Pb$_{2}$S$_{3}$ (space group P2$_{1}$/c), at 1 GPa / PET-OMat-S (machine-learned potential) / atomic volume 25.9 Å3/atom
Hg$_{3}$Se$_{2}$Te (space group P31m) / N12 / atomic volume 31.5 Å3/atom
SrCaPd$_{2}$Sn$_{4}$Si$_{2}$ (space group C2) / PBEsol / atomic volume 22.9 Å3/atom
Mg$_{2}$Cd$_{5}$STe$_{6}$ (space group Cm), +1% uniaxial strain along [010] / r²SCAN / atomic volume 33.2 Å3/atom
SnPb$_{5}$Se$_{5}$Te (space group P2/m), at 3 GPa / MACE-MPA-0 (machine-learned potential) / atomic volume 28.9 Å3/atom
lithium hydride (LiH) (space group P6$_{3}$/mmc) / optB88-vdW / atomic volume 9.6 Å3/atom [observed: LiH (Fm-3m): volume 8.16 Å³/atom (diffraction)]
CsFeI$_{3}$ (space group P6$_{3}$/mmc), spins alternating (0001) planes / r²SCAN / atomic volume 39.9 Å3/atom
ScTa6Nb2 (space group P-3m1) / PET-OMat-S (machine-learned potential) / atomic volume 18.8 Å3/atom
In$_{3}$Al$_{3}$N$_{4}$As$_{2}$ (space group P3m1) / PET-OMat-S (machine-learned potential) / atomic volume 17.0 Å3/atom
strontium oxide (SrO) (space group P6$_{3}$/mmc) / MS0 / atomic volume 17.1 Å3/atom [observed: SrO (Fm-3m): volume 17.18 Å³/atom (diffraction)]
EuCa$_{6}$ (space group R-3), +1.2% biaxial strain in the (0001) plane / PET-OMat-S (machine-learned potential) / atomic volume 42.9 Å3/atom
Ag$_{3}$ZrF$_{7}$ (space group R3m) / PBEsol / atomic volume 13.8 Å3/atom
Hf$_{3}$Zr$_{6}$Ti$_{3}$Fe$_{2}$Se$_{4}$ (space group P31m), at 3 GPa / PBEsol / atomic volume 17.4 Å3/atom
BaPbTiNbO6 (space group I4/mmm), at 1.5 GPa / r²SCAN / atomic volume 13.0 Å3/atom
HfS$_{2}$Br$_{2}$ (space group C2/m), +4.5% biaxial strain in the (001) plane / PET-OMat-S+D3(BJ) (machine-learned potential) / atomic volume 27.1 Å3/atom
vanadium dioxide (VO$_{2}$) (space group P2$_{1}$/c) / MACE-MPA-0 (machine-learned potential) / atomic volume 9.7 Å3/atom [observed: volume 9.84 Å³/atom (diffraction)]
Au$_{3}$Ni$_{4}$In$_{2}$ (space group C2/m) / r²SCAN / atomic volume 14.8 Å3/atom
PbCdF$_{4}$ (space group P4/mmm) / PBEsol / atomic volume 14.9 Å3/atom
Ni5MgAs (space group P4/mmm) / PET-OMat-S (machine-learned potential) / atomic volume 12.6 Å3/atom
Mn$_{3}$CoFe$_{6}$Ni$_{6}$ (space group I4mm), +1.5% uniaxial strain along [001] / MACE-MPA-0 (machine-learned potential) / atomic volume 11.7 Å3/atom
Ta$_{2}$Mo$_{5}$ (space group R-3m), +1% biaxial strain in the (10-10) plane / r²SCAN / atomic volume 16.4 Å3/atom
Ba$_{3}$Ag$_{3}$AuIn$_{2}$ (space group Cm), -1% biaxial strain in the (100) plane / r²SCAN / atomic volume 30.0 Å3/atom
SrCaP4 (space group C2), at 3 GPa / PET-OMat-S (machine-learned potential) (remark: doubtful: it relaxed to a cell whose proportions differ from the given one's by over 8%) / atomic volume 21.0 Å3/atom
C30H20OTe (space group P-1) / rVV10 / atomic volume 10.1 Å3/atom